ordered W0.25Mo0.75 in C2/m (ordered R-3m structure) was studied in EAM (force field), where its relative energy vs. P2/m ordering equals 0.382 meV per atom.
Within PBE, BaTaO3 in P63/mmc is found to have an average volume per atom of 14.9 Å^3/atom.
Within r2SCAN, Sr2HfSnO6 in P4/mmm (at a pressure of 5 GPa) is found to have an effective mass of electrons of 0.34 m₀.
Within HSE06@PBE, spinel MgRh2O4 in Fd-3m is found to have a calculated minimum direct energy gap of 2.932 eV.
LiPtIn2 in Fm-3m was studied in PBEsol, where its average volume per atom equals 17.3 Å^3/atom.
Within PBEsol, TaWMo in Fmm2 (ε_biax = +1.6% in the (001) plane, all other strains zero) is found to have a density of states within about 0.2 eV of the Fermi energy of 0.482 states/eV per atom and an average Fermi velocity of 7.496 10⁵ m/s.
Within LDA, antifluorite Mg2Ge in Fm-3m is found to have a Hill shear modulus of 47.45 GPa, a Young's modulus (Voigt–Reuss–Hill average) of 111.2 GPa, an elastic constant C11 of 119.8 GPa, an elastic constant C12 of 24.66 GPa, an elastic constant C44 of 47.35 GPa and a polycrystalline Poisson's ratio ν (Hill average) of 0.171. As measured, it has a shear modulus of 46.8 GPa (Voigt average from measured stiffnesses), a C11 of 117.9 GPa (sound velocities), a C12 of 23 GPa and a C44 of 46.5 GPa (sound velocities).
A two-dimensional structure of BiTaO2Se2 was studied in LDA, where its calculated electronic band gap equals 0.00 eV.
Within AM05, ordered Hf0.5Zr0.5N in P-6m2 (uniaxial strain ∥ [1-100]: -0.5%) (remark: doubtful) is found to have an average Fermi velocity of 4.676 10⁵ m/s.
BaZrSe3 in Pnma was studied in PET-OMAD-S (machine-learned potential), where its Hill shear modulus equals 25.99 GPa, its Young's modulus (Voigt–Reuss–Hill average) equals 65.72 GPa, its polycrystalline Poisson's ratio ν (Hill average) equals 0.264, its longitudinal acoustic velocity (polycrystalline average) equals 3.736 km s⁻¹, its shear sound speed (polycrystalline) equals 2.114 km s⁻¹ and its θ_D from elastic constants equals 234.5 K.
Within PBE, ScBiAl2O6 in R3 is found to have an average volume per atom of 11.3 Å^3/atom.
Within MACE-MPA-0+D3(BJ) (machine-learned potential), AgCuAl2Se4 in I-4 is found to have an elastic constant C44 of 24.77 GPa, a polycrystalline Poisson's ratio ν (Hill average) of 0.370, a longitudinal acoustic velocity (polycrystalline average) of 4.255 km s⁻¹, a shear sound speed (polycrystalline) of 1.931 km s⁻¹ and a θ_D from elastic constants of 228.4 K.
MgSc2V2Cd in Cmmm (+0.8% biaxial strain in the (001) plane) was studied in LAK, where its density of states within about 0.2 eV of the Fermi energy equals 0.492 states/eV per atom.
Within SevenNet-0 (machine-learned potential), D022 NbAl3 in I4/mmm (uniaxial strain ∥ [001]: +3.6%) (remark: without LO-TO splitting) is found to have a maximum zone-center phonon frequency (no LO-TO splitting) of 327 1/cm.
PtH in Fm-3m was studied in AM05, where its average volume per atom equals 8.9 Å^3/atom.
ordered Ge0.25Si0.75 in P3m1 (biaxially strained by -1% in the (10-10) plane) was studied in LDA, where its average volume per atom equals 19.7 Å^3/atom.
Within PBE, Ta2O5 in Pmmn (biaxially strained by -0.5% in the (001) plane) is found to have an average volume per atom of 14.1 Å^3/atom. In experiments on unstrained Ta2O5 (Pmmm), the volume is 12.73 Å³/atom (diffraction).
Within LDA, ordered Ge0.8125Si0.1875 in P3m1 (remark: doubtful: it includes the strain energy of another functional's geometry) is found to have a formation enthalpy of 0.02 eV atom⁻¹.
Sn2GeSiO8 in Cmmm (biaxially strained by +1.5% in the (001) plane) was studied in MACE-MPA-0 (machine-learned potential), where its strain energy per atom equals 4.747 meV per atom and its average in-plane normal stress (+ tensile, − compressive) equals 4.622 GPa.
Within SevenNet-0 (machine-learned potential), SbFeSe3 in R3 (uniaxial strain ∥ [11-20]: -1.6%) is found to have an average volume per atom of 21.1 Å^3/atom.
Ca2AgSn in Amm2 (biaxially strained by +1.2% in the (100) plane) was studied in PBEsol, where its strain energy per atom equals 1.331 meV per atom and its average in-plane normal stress (+ tensile, − compressive) equals 0.820 GPa.
Within PBE, InGa5PAs5 in Cm (biaxially strained by -1.5% in the (010) plane) is found to have an average volume per atom of 23.6 Å^3/atom.
Within SCAN, ordered Ta0.5Nb0.5N in P4/mmm (remark: doubtful) is found to have a density of states within about 0.2 eV of the Fermi energy of 0.427 states/eV per atom.
BiSb7Te12 in R3m (+2% biaxial strain in the (0001) plane, other dimensions held) was studied in PBE+D3(BJ), where its calculated electronic band gap equals 0.00 eV.
Within LDA, SrCaPb2Se6 in I-42m (remark: doubtful) is found to have a density of states within about 0.2 eV of the Fermi energy of 0.132 states/eV per atom.
AlNb3 in Fm-3m was studied in PBEsol (remark: without LO-TO splitting), where its maximum zone-center phonon frequency (no LO-TO splitting) equals 307 1/cm.
Within PBEsol, TiSi5C6 in P3m1 is found to have a hole conductivity effective mass (directional harmonic mean) of 0.794 m₀.
Within WC, a sheet of Mn4Se3Te (-0.75% uniaxial strain along a shortest lattice vector) is found to have a net spin moment of 0.69 μ_B/atom.
Ag5InSn2 in Pmm2 (at 1 GPa) was studied in PBE, where its density of states within about 0.2 eV of the Fermi energy equals 0.286 states/eV per atom.
Within PBEsol, LiO in P42/mmc is found to have an average volume per atom of 10.4 Å^3/atom. When LiO (P63/mmc) is measured, the volume is 8.37 Å³/atom (diffraction).
CsCl-type CsAu in Pm-3m was studied in r2SCAN, where its calculated minimum direct energy gap equals 1.876 eV.
Nb8CN7 in C2/m was studied in LDA (VWN), where its density of states within about 0.4 eV of the Fermi energy equals 0.282 states/eV per atom.